Simulation summary

Compound & Space group & Case & Method & Result & experiment \\
\hline
SnSSe & Pm & iodine substituting for sulfur ($\mathrm{I_{S}}$) (site 2 of 4), 12.5% I & LDA & calculated widest DOS gap near the Fermi level E$_F$ 0.492 eV; calculated energy gap between occupied and unoccupied states 0.000 eV & SnSSe (alloy, P-3m1): band gap = 1.59 eV (nanostructure, diffuse reflectance) \\
IrIn$_3$ & Cmcm & - & r²SCAN & atomic volume 20.9 A^3/atom & - \\